Calculations on a neutral Zn vacancy (site 1 of 2) in Mg3Zn4O7 (space group Imm2) (28-atom cell) with r²SCAN yield an avg. 1NN radial relaxation around the defect (+ outward, − inward) of 0.225 Å and a max. displacement of host atoms of 0.273 Å.
Calculations on Si_In (site 3 of 3) in hexagonal Pt3In2 (space group No. 194) (substituted fraction x = 1/16) with GGA-PBEsol yield a substitutional energy of -0.1 eV.
With HSE, we obtain for tetragonal Al2GeS(110) (space group No. 122) (7.9 Å thick layer) an E_vac − E_CBM of 4.0 eV.
With rev-vdW-DF2, we obtain for monoclinic barium azide(010) (space group No. 11) (10.8 Å thick layer) (remark: doubtful: it includes the strain energy of another functional's geometry) a surface energy σ of 0.4 J/m².
With PET-OMat-S (machine-learned potential), we obtain for orthorhombic TaMoNb4W10 (space group No. 38) a shear sound speed (polycrystalline) of 2.458 km s⁻¹ and a Debye temperature from elastic constants of 321.2 K.
With r2SCAN+SOC, we obtain for tetragonal BaAuAl2Ge(100) (space group No. 107) (8.9 Å thick layer) (remark: doubtful) an electronic density of states near the Fermi level (within about 0.2 eV) of 0.468 states/eV per atom.
With r²SCAN, we obtain for a neutral O vacancy (site 2 of 5) in Tl2Se2O5 (space group P1) (27-atom cell, from the pure elements) a defect formation energy of 1.9 eV.
With OFR2, we obtain for Br_Se in rhombohedral TaMoS3Se (space group No. 160) (substituted fraction x = 1/4) an electronic density of states near the Fermi level (within about 0.4 eV) of 0.425 states/eV per atom.
Calculations on La_Mo in A15 Mo3Sn (8.33% La-doped) with r²SCAN yield an electronic density of states near the Fermi level (within about 0.4 eV) of 0.571 states/eV per atom.
With r²SCAN, we obtain for W2B (space group I4/mcm) an a of 5.565 Å and a c of 4.766 Å. In the lab, it shows a = 5.564, c = 4.74 Å (tabulated value quoted from Samsonov et al.).
Calculations on V_P^{×} (site 1 of 4) in triclinic GaAl7P4As4 (space group No. 1) (32 atoms/cell) with HSE yield a calculated widest band gap in the vicinity of the Fermi level of 0.839 eV and a calculated highest occupied to lowest unoccupied eigenvalue gap of 0.000 eV.
Calculations on cubic Bi2Pd(110) (space group No. 225) (11.9 Å thick layer) with r²SCAN yield a workfunction of 4.2 eV.
Calculations on monoclinic Ag2AlGaTe4 (space group No. 7) with PET-OMat-S (machine-learned potential) yield an incompressibility of 37 GPa.
With PET-OMat-S (machine-learned potential), we obtain for Sb substituting for Ir in IrCuAl2 (space group Cmme) (1 in 8) a substitutional energy of 5.3 eV.
With vdW-DF3-opt1, we obtain for Hg_Cu in chalcopyrite copper indium diselenide (space group No. 122) (substituted fraction x = 1/8) (remark: doubtful: it includes the strain energy of another functional's geometry) a substitutional energy of 0.9 eV.
With GGA-PBEsol, we obtain for cubic Sc3Ga(111) (space group No. 221) (10.0 Å thick layer) a workfunction of 3.8 eV.
Calculations on monoclinic LaFeCuAl5 (space group No. 5) with GGA-PBEsol yield an a of 8.153 Å, a cell length b of 9.641 Å, a c of 3.975 Å, a crystal density of 4.787 g/cm^3, an avg. NN distance rNN of 2.475 Å and a mean Fe–neighbor distance (7 nearest neighbors) of 2.434 Å.
Calculations on Hg_Zn in rhombohedral RbZn2BO3Br2 (space group No. 155) (substituted fraction x = 1/8) with HSE yield a substitutional energy of 2.7 eV.
With HSE, we obtain for Al_Zn in tetragonal BaSr4Zn (space group No. 123) (substituted fraction x = 1/4) (remark: doubtful) a substitutional energy of 0.0 eV.
Calculations on In substituting for Zn in Au2ZnAt4 (space group P-42m) (1 in 4) with TM yield a calculated widest band gap in the vicinity of the Fermi level of 0.424 eV and a calculated highest occupied to lowest unoccupied eigenvalue gap of 0.000 eV.
Calculations on Pd substituting for Co in B2 CoGa (space group Pm-3m) (1 in 16) with DFT-LDA yield an electronic density of states near the Fermi level (within about 0.4 eV) of 0.658 states/eV per atom, a cell spin magnetic moment of 0.000 Bohr magnetons and a maximum spin magnetic moment on a single atom of 0.000 Bohr magnetons.
Calculations on B_C (site 2 of 2) in rhombohedral Ti5C4N (space group No. 166) (substituted fraction x = 1/16) with PET-MAD-S 1.6 (machine-learned potential) yield a substitutional energy of 1.3 eV.
With GGA-PBEsol, we obtain for V_Co^{×} (site 3 of 3) in monoclinic Co3NiGe8 (space group No. 5) (36 atoms/cell) an electronic density of states near the Fermi level (within about 0.4 eV) of 0.364 states/eV per atom.
Calculations on a nanosheet of rhombohedral zirconium diselenide (space group No. 166) (2-layer stack) with r2SCAN+D3(BJ) yield a cleaving energy of 0.3 J/m².